First-principles data

At the r²SCAN level, wolfram (W) (#229) shows a calculated energy gap of 0.00 eV. In experiments on it, the band gap is 0 eV (a metal, no gap).
According to r²SCAN+U, with Eu²⁺ and U = 5 eV, europium(II) orthosilicate (Eu2SiO4) (#12) has a position of the lowest unoccupied 4f level (r2SCAN+U) of 12.7 eV and a top of the occupied 4f states (r2SCAN+U) of 2.2 eV.
According to r²SCAN, Fe2 O5 Sr1 Y1 (#123) has a volume per atom of 12.2 A^3/atom.
According to PBE, Ag(BF4)F (P4/n) has a volume per atom of 13.8 A^3/atom. Experiment gives it a volume of 12.86 Å³/atom (diffraction).